Simulation summary

Within PBEsol+D3(BJ), hcp elemental rubidium is found to have a density of states within about 0.2 eV of the Fermi level of 0.874 states/eV per atom and an energy relative to the bcc structure of 4.58 meV/atom.
In the lab, LiH (Fm-3m) at ambient pressure shows a highest zone-centre phonon of 592 cm⁻¹ (zone-centre TO phonon). B1 lithium hydride (at 5 GPa) was studied in GGA-PBEsol (remark: without LO-TO splitting), where its highest zone-center phonon equals 742 cm-1.